tin silicide Sn₃Si₂ (space group #8) / r2SCAN / lattice constant a: 14.27 Å / lattice constant b: 4.326 Å / lattice constant c: 10.57 Å / density: 4.801 g/cm³ / mean distance to the nearest neighbour: 2.533 Å / β of the conventional cell: 119.0 °
GeSi₅C₆ (space group #156), cell parameters taken from SnSi₅C₆ / GFN1-xTB (tight binding) / elastic constant C33: 412.0 GPa / elastic constant C44: 111.1 GPa
α-LiGaO₂ (space group #166), +1.2% strain applied along the [11-20] axis / PBEsol / lowest optical phonon at the zone centre (negative if imaginary): 204.1 cm⁻¹ / mean electronic relative permittivity: 3.749 / long-wavelength refractive index (mean over directions): 1.936; vs measured: unstrained LiGaO2 (Pna21): electronic permittivity 3.02 (along c, by spectroscopic ellipsometry), refractive index 1.7351 (single crystal, at 580 nm, least principal value)
AgNS2 (space group Imm2) / r²SCAN+D3(BJ) / density of states within about 0.2 eV of the Fermi level: 0.394 states/eV per atom / mean Fermi velocity: 5.234 10⁵ m/s
vanadium hafnium tantalum carbide V₂HfTa₂C₅ (space group #71), +0.8% isotropic strain within the (010) plane / PET-OMat-S (machine-learned potential) / energy relative to the unstrained cell: 2.650 meV/atom / mean in-plane stress, positive in tension: 4.846 GPa
Pb₂Ti₂P₃F₃ (space group #47) / SevenNet-0 (machine-learned potential) / shear modulus (Hill average): 39.27 GPa / Young's modulus (Hill average): 102.7 GPa
hafnium titanium nitride Hf₄Ti₃N₇ (space group #12), -2% strain applied along the [010] axis / r2SCAN / density of states within about 0.4 eV of the Fermi level: 0.354 states/eV per atom / energy relative to the unstrained cell: 6.178 meV/atom / uniaxial stress, positive in tension: -9.157 GPa
rubidium cadmium hafnium selenide Rb₂CdHfSe₄ (space group #187), +0.75% isotropic strain within the (0001) plane / PBE / energy relative to the unstrained cell: 0.724 meV/atom / mean in-plane stress, positive in tension: 0.446 GPa
CoPt₃Ge₂Si₂ (space group #6) / SCAN (remark: doubtful: it includes the strain energy of another functional's geometry) / energy of formation: -0.6 eV/atom
Sn₂CGe (space group #160) / SevenNet-0 (machine-learned potential) (remark: doubtful: it relaxed to a cell whose proportions differ from the given one's by over 8%) / elastic constant C44: 16.89 GPa / Poisson's ratio (Hill average): 0.383 / Vickers hardness (empirical estimate): 2.606 GPa / longitudinal speed of sound in a polycrystal: 3.832 km/s / transverse speed of sound in a polycrystal: 1.668 km/s / elastic Debye temperature: 201.5 K
HgBe₃S₂Se₂ (space group #25) / PBEsol / mean electron mass: 0.25 m_e
lanthanum niobium oxide LaNbO₄ (space group #115), cell parameters taken from YNbO₄ / PBE / mean distance to the nearest neighbour: 2.143 Å / mean distance from the La site to its 4 nearest neighbours: 2.274 Å
InPS₄ (space group #82), +3% axial strain along [100] at fixed cross-section / GLLB-SC / mean electron mass: 0.51 m_e
ZrSiC₂ (space group #156) / LDA / hole mass (harmonic mean over directions): 0.545 m_e
CrW₃C₂N₂ (space group #42) / PBEsol / density of states within about 0.2 eV of the Fermi level: 0.378 states/eV per atom / shear modulus (Hill average): 248.8 GPa / Young's modulus (Hill average): 615.8 GPa / Poisson's ratio (Hill average): 0.237 / longitudinal speed of sound in a polycrystal: 7.165 km/s / transverse speed of sound in a polycrystal: 4.204 km/s
Al₃BN₄ (space group #6) / PET-OMAD-S (machine-learned potential) / energy of formation: -1.3 eV/atom
lanthanum iron phosphide LaFe₂P₂ (space group #139), -1.6% isotropic strain within the (001) plane / PBE / lattice constant a: 3.756 Å / lattice constant c: 11.16 Å / density: 6.591 g/cm³ / mean distance to the nearest neighbour: 2.378 Å / shortest distance from La to its first shell of neighbours: 3.136 Å / longest distance from La to its first shell of neighbours: 3.364 Å; vs measured: unstrained LaFe2P2 (I4/mmm): a = 3.838, c = 11.006 Å (295 K)
aluminum nitride AlN (space group #225) / mBJ / theoretical band gap: 5.7 eV; vs measured: AlN (2H, P63mc): band gap 6.2 eV (300 K)
lanthanum yttrium aluminum oxide LaYAl₂O₆ (space group #121), -4.5% strain applied along the [001] axis / optB86b-vdW (remark: doubtful) / hole mass (harmonic mean over directions): 1.918 m_e
KNaMgF4 (space group I4mm), -3.6% biaxial strain in the (001) plane / SevenNet-l3i5 (machine-learned potential) / volume: 14 Å³/atom
rhenium iron arsenide ReFeAs (space group #189), P = 5 GPa / PBE / change in volume: -1.906 %
Cr-Mn-Pt compound Cr₃Mn₃Pt₂ (space group #187) / MACE-MPA-0 (machine-learned potential) / shear modulus (Hill average): 70.97 GPa / Young's modulus (Hill average): 171.2 GPa / elastic constant C11: 189.4 GPa / elastic constant C12: 54.21 GPa / elastic constant C13: 31.66 GPa / elastic constant C33: 265.2 GPa
β-V₂H (space group #12), +1.5% isotropic strain within the (001) plane / PET-MAD-S 1.6 (machine-learned potential) / energy relative to the unstrained cell: 2.806 meV/atom / mean in-plane stress, positive in tension: 3.142 GPa
gallium lutetium oxide GaLuO₃ (space group #146), cell parameters taken from GaScO₃ / PBEsol / shear modulus (Hill average): 74.37 GPa / Young's modulus (Hill average): 199.4 GPa / elastic constant C11: 375.2 GPa / elastic constant C12: 183.2 GPa / elastic constant C13: 130.2 GPa / elastic constant C33: 275.5 GPa